Simulation summary

[optB86b-vdW] C15 NdPt2: unit-cell parameter a = 7.748 Å; vs observed: a = 7.694 Å (C15 Cu2Mg type)
[MS2] Na3Si17 (space group Fd-3m): unit-cell parameter a = 14.670 Å; vs observed: a = 14.712 Å (clathrate-II, 300 K, synchrotron powder XRD)
[PBEsol] Cr3Ir (space group Pm-3n): unit-cell parameter a = 4.592 Å; vs observed: a = 4.685 Å (experimental value quoted from ICSD 102780)
[HSE06] hexagonal Pd2Si: unit-cell parameter a = 6.446 Å, c = 3.500 Å; vs observed: a = 6.5 Å (Fe2P type)
[HSEsol] antifluorite Li2Te (space group #225): unit-cell parameter a = 6.443 Å; vs observed: a = 6.517 Å (antifluorite)
[BLYP] SrCd2Sb2 (space group #164): unit-cell parameter a = 4.893 Å, c = 8.099 Å; vs observed: a = 4.709, c = 7.822 Å (diffraction)
[vdW-DF3-opt2] delta′-LiAl3: unit-cell parameter a = 4.014 Å; vs observed: a = 4.01 Å (δ' (L12))
[r2SCAN0] LiV3O8 (space group #11): unit-cell parameter a = 6.644 Å, cell parameter along the b axis = 3.526 Å, c = 11.661 Å, lattice parameter β = 104.97 deg
[LDA] NaSc(SeO3)2 (space group #62): unit-cell parameter a = 12.431 Å, cell parameter along the b axis = 5.449 Å, c = 7.969 Å; vs observed: a = 12.807, b = 5.465, c = 8.141 Å (298 K, diffraction, on the paper's own axes)
[r2SCAN] chalcopyrite AgAlTe2: unit-cell parameter a = 6.377 Å, c = 12.079 Å; vs observed: a = 6.309, c = 11.85 Å (chalcopyrite, 298 K)
[AM05] hexagonal LaBr3: unit-cell parameter a = 8.012 Å, c = 4.456 Å; vs observed: a = 7.97, c = 4.51 Å (Y(OH)3 type)
[revTPSS] alpha-Cd3P2: unit-cell parameter a = 8.757 Å, c = 12.277 Å; vs observed: a = 8.76, c = 12.3 Å (Zn3P2 type)
[r2SCAN+rVV10] C15 ZrV2 (space group #227): unit-cell parameter a = 7.391 Å; vs observed: a = 7.45 Å (C15)
[BLYP] α-LiAlSi2O6: unit-cell parameter a = 9.719 Å, cell parameter along the b axis = 8.540 Å, c = 5.305 Å, lattice parameter β = 111.09 deg; vs observed: a = 5.22, b = 8.395, c = 9.099 Å (monoclinic pyroxene (alpha-spodumene), single crystal, 294 K, I2/a setting, single-crystal X-ray diffraction, on the paper's own axes)
[BLYP] L12 LuPt3: unit-cell parameter a = 4.164 Å; vs observed: a = 4.027 Å (X-ray powder diffraction)
[r2SCAN+rVV10] spinel HgCr2Se4: unit-cell parameter a = 10.775 Å; vs observed: a = 10.743 Å (spinel)
[optB88-vdW] α-MgH2: unit-cell parameter a = 4.502 Å, c = 2.995 Å; vs observed: a = 4.518, c = 3.021 Å (rutile, powder, synchrotron XRD)
[rev-vdW-DF2] Ag2MoO4 (space group #227): unit-cell parameter a = 9.322 Å; vs observed: a = 9.318 Å (β, cubic spinel)
[vdW-DF-cx] CsCl-type RhGa: unit-cell parameter a = 3.003 Å; vs observed: a = 3.01 Å (CsCl type)
[HSEsol] MnP-type NiSi (space group #62): unit-cell parameter a = 5.057 Å, cell parameter along the b axis = 3.340 Å, c = 5.458 Å; vs observed: a = 5.15, b = 3.35, c = 5.6 Å (powder, X-ray diffraction, on the paper's own axes)
[revPBE] Li3N (space group #191): unit-cell parameter a = 3.678 Å, c = 3.904 Å; vs observed: a = 3.665, c = 3.889 Å
[r2SCAN+D4] ordered GaSn0.5Ge0.5S3 (space group #43): unit-cell parameter a = 7.178 Å, cell parameter along the b axis = 45.352 Å, c = 11.669 Å; vs observed: a = 7.229, b = 45.366, c = 11.607 Å (298 K, diffraction, on the paper's own axes)
[LDA] KB3O5 (space group P21/c): unit-cell parameter a = 9.095 Å, cell parameter along the b axis = 6.584 Å, c = 20.803 Å, lattice parameter β = 94.58 deg
[BLYP] tetragonal CsPb2Br5 (space group I4/mcm): unit-cell parameter a = 8.919 Å, c = 16.772 Å; vs observed: a = 8.476, c = 15.197 Å (powder XRD)